## C$_{12}$H$_{18}$Cd$_2$Cl$_4$N$_6$Te$_2$ (P-1)
HSE06+D3(BJ) results
computed VBM–CBM gap: 2.78 eV

## YSb2 (P4/nmm), on the lattice of USb2
HSEsol results
computed VBM–CBM gap: 0.00 eV

## GeMgN$_2$ (R-3m), uniaxially strained by -0.5% along [1-100]
r2SCAN+D3(BJ) results
computed VBM–CBM gap: 3.11 eV
measured: GeMgN2 (Pna21): band gap 4.28 eV (film, optical transmittance)

## Hf$_2$Se$_4$Te$_2$Zr (Cm), under an applied pressure of 6 GPa
HSE06+D3(BJ) results
computed VBM–CBM gap: 0.00 eV

## PbSb2O6 (P-31m), at 7.5 GPa
HSE06@PBE results
computed VBM–CBM gap: 3.06 eV
measured: PbSb2O6 (P-31m): optical gap 3.54 eV (taking the edge as indirect, at an unstated temperature, by diffuse reflectance, on a powder)

## Pb4SSeTe2 (Imma), ordered, space group Imma, 62% unlike pairs
vdW-DF-cx results
remark: doubtful: the gap is so narrow that the bands may be crossed or inverted
computed VBM–CBM gap: 0.13 eV

## CO$_2$ (P4$_2$/mnm), under an applied pressure of 4 GPa
HSE06+D3 results
computed VBM–CBM gap: 8.51 eV

## N$_4$RuTi$_2$Zr (P-6m2), under an applied pressure of 9 GPa
HSE results
remark: doubtful: the cell isn't fully relaxed
computed VBM–CBM gap: 0.00 eV